First-principles data

Q: What does revTPSS give for BaAl2NbO6 in I-42m?
A: The near-Fermi-level density of states (DOS, window half-width ≈ 0.2 eV) is 0.530 states/eV per atom.

Task: estimate the DFT-HSE06 result for trigonal Ti3SbO2 in P-3m1 (at 6 GPa).
Answer: near-Fermi-level density of states (DOS, window half-width ≈ 0.2 eV) 0.525 states/eV per atom

Task: estimate the DFT-HSE06 result for Nb8Ni in Fmmm (at 4 GPa).
Answer: near-Fermi-level density of states (DOS, window half-width ≈ 0.2 eV) 0.769 states/eV per atom

Q: What does OFR2 give for hexagonal Pd3Al in P6_3/mmc?
A: The near-Fermi-level density of states (DOS, window half-width ≈ 0.2 eV) is 0.819 states/eV per atom.

Task: estimate the PBEsol+SOC result for tetragonal Y3Si2C2 in I4/mmm (same cell size and shape as U3Si2C2).
Answer: near-Fermi-level density of states (DOS, window half-width ≈ 0.2 eV) 0.513 states/eV per atom

Q: What does DFT-r2SCAN give for W2Co3Al in P4/mmm (remark: doubtful: a missing or small moment may come from starting with too little spin, or none)?
A: The near-Fermi-level density of states (DOS, window half-width ≈ 0.2 eV) is 0.411 states/eV per atom.

Task: estimate the DFT-r2SCAN result for monoclinic ZrWGe2Si2 in C2/m (at 2.5 GPa).
Answer: near-Fermi-level density of states (DOS, window half-width ≈ 0.2 eV) 0.292 states/eV per atom

Task: estimate the r²SCAN+rVV10 result for hexagonal PtMo2Se2Te4 in P-6m2.
Answer: near-Fermi-level density of states (DOS, window half-width ≈ 0.2 eV) 0.358 states/eV per atom

Q: What does DFT-HSE06 give for orthorhombic MnNiSeS in Pmm2 (+2% [010] uniaxial strain)?
A: The near-Fermi-level density of states (DOS, window half-width ≈ 0.2 eV) is 0.243 states/eV per atom and the average Fermi velocity is 6.952 10⁵ m/s.

Task: estimate the TASK result for ZrTe3 in Cmcm (at 4.5 GPa).
Answer: near-Fermi-level density of states (DOS, window half-width ≈ 0.2 eV) 0.231 states/eV per atom

Task: estimate the r²SCAN+D3(BJ) result for rhombohedral Cu2CrCl6 in R3 (same cell size and shape as Cu2MoCl6).
Answer: near-Fermi-level density of states (DOS, window half-width ≈ 0.2 eV) 0.883 states/eV per atom and largest on-site spin moment 2.945 μB

Task: estimate the DFT-PBEsol result for orthorhombic La3S4 in Cmmm.
Answer: near-Fermi-level density of states (DOS, window half-width ≈ 0.2 eV) 0.307 states/eV per atom, shear modulus (VRH average) 30.00 GPa, Young's modulus (Voigt–Reuss–Hill average) 76.52 GPa, ν (Hill average) 0.275, longitudinal sound velocity v_l (polycrystalline) 4.584 km/s and transverse sound velocity v_t of the polycrystalline aggregate 2.553 km/s

Task: estimate the DFT-r2SCAN result for Ag2AuAl in P4/mmm.
Answer: near-Fermi-level density of states (DOS, window half-width ≈ 0.2 eV) 0.301 states/eV per atom, average Fermi velocity 9.367 10⁵ m/s, shear modulus (VRH average) 30.65 GPa, Young's modulus (Voigt–Reuss–Hill average) 84.60 GPa, elastic tensor component C11 178.0 GPa and elastic tensor component C12 78.37 GPa

Q: What does DFT-HSE06 give for SrZnSn in P-6m2?
A: The near-Fermi-level density of states (DOS, window half-width ≈ 0.2 eV) is 0.317 states/eV per atom.

Q: What does DFT-r2SCAN give for CaIrO3 in P6322 (at 2 GPa)?
A: The near-Fermi-level density of states (DOS, window half-width ≈ 0.2 eV) is 0.536 states/eV per atom.

Task: estimate the DFT-r2SCAN result for PdAuSb2 in P-3m1 (at 2 GPa).
Answer: near-Fermi-level density of states (DOS, window half-width ≈ 0.2 eV) 0.389 states/eV per atom and average Fermi velocity 8.047 10⁵ m/s

Q: What does PBEsol+D3 give for ZnHg4Se2Te3 in C2/m?
A: The near-Fermi-level density of states (DOS, window half-width ≈ 0.2 eV) is 0.481 states/eV per atom.

Q: What does DFT-HSE06 give for BaSrPt2Ga3 in Cm?
A: The near-Fermi-level density of states (DOS, window half-width ≈ 0.2 eV) is 0.358 states/eV per atom.

Task: estimate the DFT-HSE06 result for hexagonal YPd2Sb in P6_3/mmc.
Answer: near-Fermi-level density of states (DOS, window half-width ≈ 0.2 eV) 0.429 states/eV per atom

Q: What does DFT-r2SCAN give for InScPt2Ga2 in P-3m1?
A: The near-Fermi-level density of states (DOS, window half-width ≈ 0.2 eV) is 0.410 states/eV per atom.

Q: What does DFT-PBEsol give for cubic FeNi in Pm-3m?
A: The near-Fermi-level density of states (DOS, window half-width ≈ 0.2 eV) is 1.595 states/eV per atom, the average Fermi velocity is 2.633 10⁵ m/s, the spin polarisation in the vicinity of the Fermi level is -79.02 % and the largest on-site spin moment is 2.725 μB.
In the lab, FeNi (alloy, Fm-3m) shows an ordered moment of 2.6 μB (for Fe, neutron diffuse scattering).

Task: estimate the TM result for TiZnCd2 in P4/mmm (on the lattice of TiZnIn2).
Answer: near-Fermi-level density of states (DOS, window half-width ≈ 0.2 eV) 0.925 states/eV per atom, average Fermi velocity 3.199 10⁵ m/s and largest on-site spin moment 0.033 μB

Task: estimate the DFT-HSE06 result for FePd2Se2 in Ibam (-1.6% uniaxial strain along [010]).
Answer: near-Fermi-level density of states (DOS, window half-width ≈ 0.2 eV) 0.339 states/eV per atom, spin polarisation in the vicinity of the Fermi level 15.24 % and largest on-site spin moment 2.829 μB

Q: What does MN15-L give for PdAuSn in F-43m?
A: The near-Fermi-level density of states (DOS, window half-width ≈ 0.2 eV) is 0.435 states/eV per atom and the average Fermi velocity is 10.21 10⁵ m/s.